DFT results

Formula  Symmetry  System  Functional  Calculated E_g [eV]  lab value
rhombohedral Al4C3  R-3m  -  GW (G0W0 from PBEsol)  2.12  band gap = 2.3 eV (single crystal, optical absorption)
SiO2  P6222  -  HSE06@PBE  7.45  SiO2 (phase not stated): band gap = 9.0 eV (300 K)
corundum V2O3  R-3c, #167  +0.75% (0001) biaxial strain  DFT-LDA  0.00  unstrained V2O3 (C2/c): band gap = 0.6 eV (at an unstated temperature)
Bi2FeAlO6  R3, #146  +2.4% biaxial (11-20) strain at constant perpendicular cell length  revTPSS  1.23  -
H2NiO2  P-3m1  +1.5% biaxial strain in the (0001) plane  HSE06 hybrid DFT  4.62  H2NiO2 (P-3m1): optical gap = 3.7 eV (approximate, p-type, discharged electrode material, optical absorption)
zinc-blende InAs  F-43m, #216  -3% (001) biaxial strain  HSE06 hybrid DFT  0.48  unstrained InAs (cubic, F-43m): band gap = 0.35 eV (293 K)
HfTiNbN3  P-3m1, #164  -  r2SCAN meta-GGA  0.00  -
Mg3Cd3SeTe5  P3m1  +4.5% shear strain between [11-20] and [1-100]  PBEsol+D3(BJ)  0.93  -